Simulation summary

r2SCAN meta-GGA gives Ca5Pb3 (P63/mcm) a volume of 33.2 Å3/atom. PET-MAD-S 1.6 (machine-learned potential) predicts that KInAu2I4 (I222) has a volume of 38.5 Å3/atom. SevenNet-l3i5 (machine-learned potential) predicts that La4B2O5 (C2/m) has a volume of 14.5 Å3/atom. DFT (PBEsol) gives Ir3Ni4 (I4/mmm) a volume of 12.1 Å3/atom. DFT (PBEsol) gives Y3Pt2Cd4 (C2/m) a volume of 22.2 Å3/atom. DFT (PBEsol) predicts that RhNiP (P-62m) has a volume of 11.7 Å3/atom. Experimentally, PdF3 (P321) has a volume of 13.03 Å³/atom (diffraction). DFT (PBEsol) predicts that PdF3 (P321) has a volume of 14.9 Å3/atom. HSE06 hybrid DFT gives CsRbK2Lu4P4O2 (Amm2) a volume of 25.6 Å3/atom. PET-OMAD-S+D3(BJ) (machine-learned potential) gives In2AsSb (Pmc21) a volume of 30.2 Å3/atom. r2SCAN+rVV10 predicts that CoSb2O3Br2 (P-1) (remark: not the ground state) has a volume of 20.2 Å3/atom. r2SCAN+rVV10 gives MgLaPd2Al (P4/nmm) a volume of 20.5 Å3/atom. DFT (PBEsol) predicts that Ca2AuP (Cm) (remark: doubtful: it relaxed to a cell whose proportions differ from the given one's by over 8%) has a volume of 25.9 Å3/atom. PET-OMat-S (machine-learned potential) gives ZnCdW2Se8 (P2) a volume of 23.1 Å3/atom. DFT (PBEsol) gives CaTi2In3Ga (Fmm2) a volume of 20.4 Å3/atom. r2SCAN+rVV10 gives Mg3Pd3Ga2 (Cmcm) a volume of 16.8 Å3/atom. HSE06+D3 gives AlGaTe5 (P1) a volume of 32.9 Å3/atom.